How well do first-principles methods describe benitoite-type KMgP3O9?

Volume. Calculations give 13.12 Å³/atom with r2SCAN0 and 13.32 Å³/atom with r²SCAN. In the lab it is 13.19 Å³/atom (diffraction).